r2SCAN run on CoCuF₆Li (P4₂nm, no. 102) finished: mean atomic volume = 11 Å^3/atom
PBE run on BeFe₄SiV₂ (P4/mmm, no. 123) finished: mean atomic volume = 11 Å^3/atom
r2SCAN run on MgO₆S₂ (P2₁/c, no. 14) finished: mean atomic volume = 13 Å^3/atom
r2SCAN+rVV10 run on PtSBr (C2/m) finished: mean atomic volume = 23 Å^3/atom
r2SCAN+U run on MnO₆Si₂Sr (I4/m, no. 87) finished: mean atomic volume = 14 Å^3/atom
r2SCAN run on Ag₄Cl₂Cs₄Te₃ (P3m1, no. 156) finished: mean atomic volume = 35 Å^3/atom
HSE06 run on K2CuP (P3121) finished: mean atomic volume = 28 Å^3/atom
r2SCAN run on cubic double perovskite AgCs₂I₆In finished: mean atomic volume = 42 Å^3/atom
r2SCAN+rVV10 run on IrO₄V (I4₁md, no. 109) finished: mean atomic volume = 10 Å^3/atom
HSE06 run on Rb3NaBe2F8 (P-3m1) finished: mean atomic volume = 16 Å^3/atom [measured: volume 15.75 Å³/atom (diffraction)]
LAK run on LiSbSr (P6₃/mmc, no. 194) finished: mean atomic volume = 29 Å^3/atom [measured: LiSbSr (Pnma): volume 27.29 Å³/atom (diffraction)]
PBE run on VCrP (Pnma) finished: mean atomic volume = 12 Å^3/atom